Computed values

Q: What does PBEsol+U give for Ti2ZrHfO8 [C222] (+1.5% biaxial strain in the (001) plane)?
A: The energy difference ΔE with respect to the unstrained lattice is 3.476 meV atom⁻¹ and the avg. in-plane stress (+ = tension) is 2.891 GPa.

Q: What does MS2 give for TaTiBa2O6 [P4/mmm] (remark: doubtful: it includes the strain energy of another functional's geometry)?
A: The formation energy from the elements is -3.22 eV/atom.

Task: estimate the LDA result for NbYO4 [P-4m2] (remark: doubtful).
Answer: average nearest-neighbor distance ⟨dNN⟩ 2.084 Å

Task: estimate the LDA result for InSn [P63/mmc] (-1% biaxial strain in the (11-20) plane).
Answer: theoretical bandgap energy 0.00 eV
Experimentally, unstrained InSn (phase not stated) has a band gap of 0 eV (a metal, no gap).

Task: estimate the SCAN result for a 2D sheet of HgMgCl4.
Answer: ionization potential (IP) 8.02 eV

Q: What does r2SCAN give for Re3LaSi2 [P6/mmm] (remark: doubtful)?
A: The electronic density of states near the Fermi level (within about 0.2 eV) is 0.666 states/eV per atom.

Task: estimate the r2SCAN result for 1T-HfSe2 [P-3m1].
Answer: theoretical minimum vertical band gap 1.710 eV
In the lab, it shows a smallest direct gap of 2.02 eV (1T, reflectivity).

Q: What does r2SCAN give for ZrSiO4 [P2_12_12]?
A: The CBM effective mass is 1.00 m_e.

Q: What does GFN1-xTB (tight binding) give for Ga2Al2As3Bi [Pm] (-1.5% biaxial strain in the (001) plane)?
A: The atomic volume is 25.9 Å3/atom.

Task: estimate the PBE result for MgCdCo4O6 [P3m1].
Answer: magnetic moment 1.00 μB/atom

Task: estimate the GW (G₀W₀@PBE) result for rhombohedral NbKO3 [R3m] (-2.4% uniaxial strain along [11-20], other dimensions held).
Answer: theoretical minimum vertical band gap 4.384 eV

Q: What does SevenNet-l3i5 (machine-learned potential) give for Ti2CaSrO6 [Fm-3m]?
A: The formation energy from the elements is -3.11 eV/atom.